Simulation summary

Calculations on zinc-blende BP (F-43m) with HSEsol yield a calculated bandgap energy of 1.87 eV. As measured, BP (F-43m) has a band gap of 2.0 eV (298 K).

Calculations on Fe2CdO4 spinel ferrite with PBEsol yield a calculated bandgap energy of 0.00 eV. When Fe2CdO4 (Fd-3m) is measured, the band gap is 2.3 eV.

With B3LYP, we obtain for hambergite (Be2BO4H) a calculated bandgap energy of 7.90 eV.

With PBE, we obtain for wolframite-type MoMgO4 a calculated bandgap energy of 2.51 eV. Measurements on MoMgO4 (C2/m) find an optical gap of 4.97 eV (the energy at which the edge's Urbach tails converge, from 100 to 500 K, by optical absorption, on a single crystal).

Calculations on cubic Rb2TeI6 with r²SCAN0 yield a calculated bandgap energy of 2.55 eV. When Rb2TeI6 (P4/mnc) is measured, the optical gap is 1.46 eV (300 K, diffuse reflectance).

With optB86b-vdW, we obtain for orthorhombic ytterbium chloride YbCl2 (Pbca, orthorhombic) a calculated bandgap energy of 0.99 eV.

With RPBE, we obtain for orthorhombic barium silver tin sulfide BaAg2SnS4 (I222, orthorhombic) a calculated bandgap energy of 0.76 eV. When it is measured, the band gap is 1.88 eV (orthorhombic, single crystal).

Calculations on α-GeS with PBE yield a calculated bandgap energy of 1.24 eV. Measurements on GeS (Pnma) find a band gap of 1.8 eV (orthorhombic).

Calculations on cubic thorium oxide ThO2 (Fm-3m, cubic) with B3LYP yield a calculated bandgap energy of 6.45 eV. In experiments on it, the band gap is 5.4 eV (fluorite (cubic), single crystal, spectroscopic ellipsometry).

With r²SCAN+D4, we obtain for monoclinic CuO (C2/c) a calculated bandgap energy of 0.39 eV.

With HSE06, corrected for spin-orbit coupling, we obtain for pyrite-type PtSb2 (Pa-3, cubic) a calculated bandgap energy of 0.14 eV. In experiments on it, the band gap is 0.1 eV (pyrite, indirect, optical absorption).

With r²SCAN0, we obtain for tetragonal ordered In0.5Al0.5P (I-42d, tetragonal) (using the r²SCAN-relaxed structure) a calculated bandgap energy of 3.17 eV. When In0.5Al0.5P (zincblende random alloy, F-43m) is measured, the smallest direct gap is 2.6 eV (film, low-temperature optical absorption).

With RPBE, we obtain for Na2Ti6O13 (C2/m) a calculated bandgap energy of 2.95 eV. When it is measured, the band gap is 3.5 eV (powder).

Calculations on orthorhombic yttrium aluminum oxide YAlO3 (Pnma, orthorhombic) with PBE0 yield a calculated bandgap energy of 8.20 eV.

With r²SCAN0, we obtain for monoclinic WZnO4 (using the r²SCAN-relaxed structure) a calculated bandgap energy of 5.45 eV.

Calculations on 2-MnP4 (P-1, triclinic) (using the r²SCAN-relaxed structure) with DD-r²SCANH yield a calculated bandgap energy of 1.02 eV. In the lab, MnP4 (monoclinic 8-layer (8L), C2/c) shows a band gap of 0.28 eV (single crystal, thermal gap, twice the resistivity activation energy, resistivity vs temperature).

With G0W0 from r²SCAN, we obtain for beta-RuP4 (P-1, triclinic) (using the r²SCAN-relaxed structure) a calculated bandgap energy of 1.65 eV. As measured, RuP4 (P-1) has a band gap of 0.64 eV (h, triclinic, powder, 400 to 550 K, thermal gap, twice the resistivity activation energy, resistivity vs temperature).

With PBE0, we obtain for orthorhombic Cs4GeP4Se12 (Pca2_1, orthorhombic) (remark: it relaxed far from the starting structure) a calculated bandgap energy of 3.20 eV. Measurements on Cs4GeP4Se12 (orthorhombic) find a band gap of 2.0 eV.

With G0W0 from r²SCAN, we obtain for Li2In2SiSe6 (Cc) (on the r2SCAN+rVV10 structure) a calculated bandgap energy of 3.01 eV. In the lab, it shows an optical gap of 2.54 eV (at an unstated temperature).

With G0W0 from PBE, we obtain for zircon-type YAsO4 (using the r²SCAN-relaxed structure) a calculated bandgap energy of 6.81 eV.

With an optimally tuned hybrid with spin-orbit coupling, we obtain for rhombohedral CsGeBr3 (geometry from r2SCAN plus rVV10 nonlocal correlation) a calculated bandgap energy of 2.11 eV.

Calculations on rhombohedral perovskite CsGeCl3 (geometry from r2SCAN plus rVV10 nonlocal correlation) with DD-RSH-CAM with spin-orbit coupling yield a calculated bandgap energy of 3.17 eV.

With HSE06 with spin-orbit coupling, we obtain for orthorhombic thorium selenide Th2Se5 (Pbcn, orthorhombic) (using the r²SCAN-relaxed structure) a calculated bandgap energy of 1.33 eV.

With G0W0 from HSE06, we obtain for rock-salt NaCl (Fm-3m) (on the r2SCAN structure) a calculated bandgap energy of 8.82 eV. As measured, it has a band gap of 9.0 eV.